Calculated properties

Formula	Symmetry	Case	Functional	Remark	Result	measured
α-AgF2	Pbca	sheet, 2 layers	vdW-DF	-	WF 7.41 eV	-
face-centered cubic Ru	-	Co_Ru center, substitution level 1/27	PBE	-	substitution energy 0.34 eV	-
Zr₂AlN MAX phase	-	neutral Hᵢ center, 32-atom supercell	optB88-vdW	-	DOS near E_F (about ±0.4 eV) 0.373 states/eV per atom	-
Ti₃GaAl₂ (001)	No. 10	6.9 Å thick film	MACE-MPA-0 (machine-learned potential)	-	specific surface energy 1.57 J/m2	-
HgCd₂S₂Se (112̄0)	No. 156	4.3 Å thick film	LDA	-	electron affinity χ 4.41 eV	-
PtNiGeSi (100)	No. 4	9.7 Å thick film	AM05	-	WF 4.61 eV	-
GeSi₂O₆	No. 5	neutral Si_Ge center, 36-atom supercell	HSE06@PBE	-	calculated largest gap near E_F 6.645 eV; calculated highest occupied to lowest unoccupied eigenvalue gap 6.645 eV	-
Co₂NiAl₃	No. 164	neutral V_Co center, 36-atom supercell, elemental reference states	MACE-MPA-0 (machine-learned potential)	-	defect formation enthalpy ΔH_f 0.95 eV	-
Au3Ag3In2	P2	neutral Ag-on-Au antisite (next to 6 Ag and 6 Au), 32-atom cell	PBEsol	-	DOS near E_F (about ±0.4 eV) 0.289 states/eV per atom	-
InSe	No. 160	nanosheet, thickness 1 layer	HSE06@PBE	-	electron affinity χ 4.08 eV	InSe (layered, R3m): electron affinity = 4.45 eV (few layers)
CsMn₂P₂ (101)	No. 139	7.3 Å thick film	revPBE	doubtful: it includes the strain energy of another functional's geometry	specific surface energy 0.66 J/m2	-
SrCaTi2O6	Fm-3m	-	PBE	doubtful: the cell and its end members may not have kept one structure	energy of mixing ΔE_mix (reference states: SrTiO₃ and CaTiO₃, both in space group Pm3̄m) 2.691 meV atom⁻¹	-
ZrSnSe₄	No. 10	-	LDA	-	DOS near E_F (about ±0.4 eV) 0.273 states/eV per atom	-
2H-SiC (112̄0)	No. 186	9.2-Å-thick slab passivated with hydrogen	PBE+D3(BJ)	-	calculated direct band gap 2.911 eV	bulk SiC (3C, F-43m): smallest direct gap = 6.0 eV (298 K)
Ti₄O₅	No. 87	F_O center (5-fold site), substitution level 1/20	r²SCAN	-	DOS near E_F (about ±0.4 eV) 0.393 states/eV per atom	-
vacancy-ordered double perovskite Cs₂TeI₆ (111)	-	13.4 Å thick film	HSE06@PBE	-	calculated bandgap 1.98 eV	bulk Cs2TeI6 (Fm-3m): optical gap = 1.59 eV (approximate, UV-visible diffuse reflectance)